Calculated properties

Crystal & Symmetry & Case & Functional & Remark & Result & measured \\
\hline
Co4Au5 & I4/mmm & - & DFT (PBEsol) & - & net magnetic moment μ 0.82 μB/atom & - \\
Zr$_3$TaC$_2$ & Pm, No. 6 & - & DFT (r2SCAN) & - & density 8.126 g cm⁻³; average distance from each atom to its closest neighbor 2.236 Å & - \\
GeMoF$_6$ & R-3, No. 148 & - & DFT (PBEsol) & without LO-TO splitting & maximum zone-center phonon frequency (no LO-TO splitting) 582 cm-1 & - \\
La4Bi3Te & P2/c & +1% biaxial strain in the (100) plane, other dimensions held & HISS & - & density of electronic states g(E) within roughly 0.4 eV on either side of the Fermi level 0.269 states/eV per atom; strain energy E$_s$ 2.732 meV atom⁻¹; mean biaxial stress (tension positive) 1.194 GPa & - \\
Fe$_3$Ni & Cmmm, No. 65 & - & PBEsol+SOC & - & density of electronic states g(E) within roughly 0.2 eV on either side of the Fermi level 1.029 states/eV per atom; maximum site-projected spin moment 2.506 μB; maximum magnitude of the site-projected orbital moment 0.053 μB & - \\
In$_4$B$_2$P$_3$As$_3$ & P3m1, No. 156 & - & PET-OMAD-S (machine-learned potential) & - & mean atomic volume 21.8 A^3/atom & - \\
CrPt$_4$CoP & P4/mmm, No. 123 & - & DFT (PBEsol) & doubtful & v$_t$ (polycrystal) 2.344 km s⁻¹; Debye characteristic temperature from elastic data 324.6 K & - \\
ordered Ba$_{0.5}$Sr$_{0.5}$Zr$_{0.5}$Ti$_{0.5}$O$_3$ & F-43m, No. 216 & +4.5% uniaxial strain along [001] & DFT (PBEsol) & doubtful & hole effective mass m$_h$* harmonically averaged over directions 1.252 m_0 & - \\
Mn2NiMoO6 & R3 & at 4 GPa & DFT (PBEsol) & doubtful & density of electronic states g(E) within roughly 0.2 eV on either side of the Fermi level 0.545 states/eV per atom; degree of spin polarisation around E$_F$ 36.27 %; maximum site-projected spin moment 3.081 μB & - \\
NiTa2Cl12 & P-1 & - & rVV10 & doubtful & hole effective mass m$_h$* harmonically averaged over directions 3.618 m_0 & - \\
RbTlSc2Te4 & P-6m2 & - & DFT (PBEsol) & - & elastic stiffness constant C$_{13}$ 23.67 GPa; elastic stiffness constant C$_{33}$ 66.39 GPa; elastic stiffness constant C$_{44}$ 23.52 GPa; Poisson's ratio (Hill) 0.259; longitudinal wave speed c$_L$ in a polycrystal 3.261 km s⁻¹; v$_t$ (polycrystal) 1.859 km s⁻¹ & - \\
Co6Mg3Al2Si & Immm & - & hybrid DFT (HSE06) & - & density of electronic states g(E) within roughly 0.4 eV on either side of the Fermi level 0.206 states/eV per atom & - \\
silicon & Cmcm, No. 63 & - & r2SCAN+rVV10 & doubtful & density of electronic states g(E) within roughly 0.4 eV on either side of the Fermi level 0.363 states/eV per atom & - \\
LuHO$_2$ & P2$_1$/m, No. 11 & on the lattice of DyHO2 & HSEsol & - & computed energy band gap 5.25 eV & - \\
ReFe$_4$Co$_4$Ni & P4mm, No. 99 & - & DFT (PBEsol) & - & reflectivity at 589 nm 63.70 %; refractive index at a wavelength of 193 nm 1.123 & - \\
TiRuPtZn & F-43m, No. 216 & - & hybrid DFT (HSE06) & doubtful: it includes the strain energy of another functional's geometry & formation energy -0.86 eV per atom & - \\
MgZrCoIn & F-43m & on the lattice of MgZrIrIn & DFT (LDA) & - & electron effective mass m* 1.26 m_0 & - \\
Tl$_2$LiCrH$_6$ & P-3m1, No. 164 & - & WC & - & maximum site-projected spin moment 2.545 μB & - \\
ordered Hf$_{0.5}$Ti$_{0.5}$NiSi & R3m, No. 160 & -1.5% biaxial strain in the (0001) plane & TM & - & electron effective mass m* 0.74 m_0 & - \\
SrCaCd4Al4N8 & P1 & - & DFT (PBEsol) & - & computed minimum vertical band gap 0.798 eV & - \\
Mn$_2$Ga$_5$ & P4/mbm, No. 127 & +3.6% biaxial strain in the (110) plane, other dimensions held & DFT (r2SCAN) & - & density of electronic states g(E) within roughly 0.4 eV on either side of the Fermi level 0.457 states/eV per atom; degree of spin polarisation around E$_F$ -9.65 %; maximum site-projected spin moment 3.491 μB & unstrained Mn2Ga5 (P4/mbm): ordered moment = 1.777 μB (for Mn, neutron diffraction) \\
ordered Cs$_{0.5}$Rb$_{0.5}$H & P4/mmm, No. 123 & +2.4% biaxial strain in the (110) plane & HSE06@PBE & - & computed minimum vertical band gap 3.782 eV & - \\
Mn$_2$Fe$_4$CoNi$_5$ & Pmm2, No. 25 & +0.5% uniaxial strain along [010] & DFT (PBEsol) & - & density of electronic states g(E) within roughly 0.4 eV on either side of the Fermi level 1.154 states/eV per atom; degree of spin polarisation around E$_F$ 11.12 %; maximum site-projected spin moment 2.530 μB; strain energy E$_s$ 0.214 meV atom⁻¹; longitudinal stress in uniaxial tension (+) or compression (−) 1.147 GPa & - \\
BaScCoO$_6$ & P312, No. 149 & - & DFT (r2SCAN) & - & density 4.184 g cm⁻³; average distance from each atom to its closest neighbor 1.945 Å; a-axis length 5.262 Å; unit-cell parameter c 5.580 Å; avg. NN distance at the Co site (6 neighbors) 1.822 Å & - \\